{"compound": "hexagonal-diamond Ge", "system": "+3% shear deformation between [0001] and [11-20]", "method": "GGA-PBEsol", "remark": "without LO-TO splitting", "highest zone-center phonon frequency [cm⁻¹]": 288, "experiment": "unstrained Ge (4-layer polytype, P63/mmc): highest zone-centre phonon = 299 cm⁻¹ (powder, Raman)"}